[GGA-PBE] tetragonal KScHf2O6 (P4/mmm, tetragonal): calculated band gap = 1.8 eV
[r²SCAN] Ni2SiAs (Pmn21) (remark: doubtful: it relaxed to a cell whose proportions differ from the given one's by over 8%): volume = 13 Å3/atom
[r²SCAN] Na4MoWO8 (F-43m), +2.4% uniaxial strain along [110], other dimensions held: harmonic mean of the directional hole effective masses = 5.227 m0, strain energy per atom = 2.288 meV atom⁻¹, axial stress under uniaxial loading (tensile positive) = 2.366 GPa
[GGA-PBE] MgAgAs-type LuAuSn, -1.6% [001] uniaxial strain: density of states within about 0.2 eV of the Fermi energy = 0.079 states/eV per atom, strain energy per atom = 1.821 meV atom⁻¹, axial stress under uniaxial loading (tensile positive) = -1.506 GPa
[SevenNet-l3i5 (machine-learned potential)] La3Mg (Pm-3m): E_f = -0.1 eV per atom
[GGA-PBE] 2H-AgGaO2 (P6_3/mmc, hexagonal): elastic stiffness coefficient c33 = 382.0 GPa, elastic stiffness coefficient c44 = 16.44 GPa, ν (Hill average) = 0.348
[GGA-PBE] HfNb3O8 (Cm) (remark: doubtful): density of states within about 0.4 eV of the Fermi energy = 0.389 states/eV per atom
[LAK] rhombohedral Na2ZrMoO6 (R3, rhombohedral) (remark: doubtful): electron effective mass = 0.91 m0
[LAK] MoSeTe, two-dimensional (2D) nanosheet: calculated band gap = 1.3 eV
[r²SCAN+D3(BJ)] trigonal Ga4Te3Se (P3m1, trigonal), +1% [0001] uniaxial strain: harmonic mean of the directional hole effective masses = 0.278 m0
[rigid-ion Morse (force field)] Ca2ZrSnO6 (I4/m): frequency of the lowest Γ-point optical mode (negative values denote imaginary frequencies) = -157.4 cm⁻¹
[r²SCAN+rVV10] tetragonal Th2Pd (I4/mcm, tetragonal): density of states within about 0.2 eV of the Fermi energy = 0.984 states/eV per atom
[PET-OMat-S (machine-learned potential)] In2AlP3 (P3m1): volume = 24 Å3/atom
[vdW-DF-cx] orthorhombic MoVC2 (Pmma, orthorhombic): density of states within about 0.2 eV of the Fermi energy = 0.616 states/eV per atom
[PBE+rVV10L] Bi2Te2Se, two-dimensional (2D) nanosheet, both in-plane lattice constants changed by +1.5%: electron effective mass = 0.09 m0
[GGA-PBEsol] MnCrO4, two-dimensional (2D) nanosheet (remark: doubtful): largest on-site spin moment = 2.821 μB
[r²SCAN] Tl (P63/mmc): Debye temperature from elastic constants = 70.92 K [lab value: Debye temperature 78.5 K (calorimetric, low-temperature limit)]
[GGA-PBEsol] Na6CdI8 (Fm-3m) (remark: without LO-TO splitting): ω_max(Γ) = 176 cm⁻¹
[PBE+D3(BJ)] 1T-HfSe2 (P-3m1, trigonal), +2% (0001) biaxial strain: strain energy per atom = 7.322 meV atom⁻¹, mean in-plane stress σ_∥ (positive = tensile) = 2.616 GPa
[GGA-PBEsol] rhombohedral CdPbSe2 (R-3m, rhombohedral) (remark: doubtful: the gap is so narrow that the bands may be inverted): electron effective mass = 0.19 m0
[GGA-PBEsol] monoclinic ZrHfCN (Cm, monoclinic), +1% (010) biaxial strain: density of states within about 0.2 eV of the Fermi energy = 0.248 states/eV per atom
[PET-MAD-S 1.6 (machine-learned potential)] orthorhombic Cu3Se2 (Cmm2, orthorhombic): volume = 17 Å3/atom [lab value: Cu3Se2 (P-421m): volume 17.54 Å³/atom (diffraction)]
[PBE+U] CaCd2V2O7 (Cmc21): magnetic moment per atom = 0.0 Bohr magnetons per atom
[GGA-PBEsol] orthorhombic NaLiB2Cl8 (Amm2, orthorhombic): E_f = -1.2 eV per atom
[PET-MAD-S 1.6 (machine-learned potential)] tetragonal KCdSb (P4/nmm, tetragonal), -3% (001) biaxial strain: frequency of the lowest Γ-point optical mode (negative values denote imaginary frequencies) = 51.03 cm⁻¹
[GGA-PBE] CoCrCl6, two-dimensional (2D) nanosheet, keeping the TiCrCl6 lattice: E_vac − E_VBM = 6.4 eV
[GGA-PBEsol] monoclinic Fe8Co5Ni3 (P2/m, monoclinic) (remark: doubtful: it includes the strain energy of another functional's geometry): E_f = 0.0 eV per atom
[GFN1-xTB (tight binding)] hexagonal Ga2AlP3 (P6_3mc, hexagonal): relative energy vs. the P3m1 ordering with 33% heteroatomic pairs = -0.686 meV atom⁻¹
[PET-OMat-S (machine-learned potential)] tetragonal Mn6OsPtN2 (P4/mmm, tetragonal) (remark: without LO-TO splitting): ω_max(Γ) = 653 cm⁻¹
[GGA-PBE] trigonal Sn3Bi2 (P-3m1, trigonal), keeping the Pb3Bi2 lattice (remark: without LO-TO splitting): ω_max(Γ) = 90 cm⁻¹
[LAK] rhombohedral Sr2Cd4TlIn (R-3m, rhombohedral): density of states within about 0.2 eV of the Fermi energy = 0.328 states/eV per atom
[PET-OMat-S (machine-learned potential)] L12 Pt3Zn (Pm-3m): E_f = -0.3 eV per atom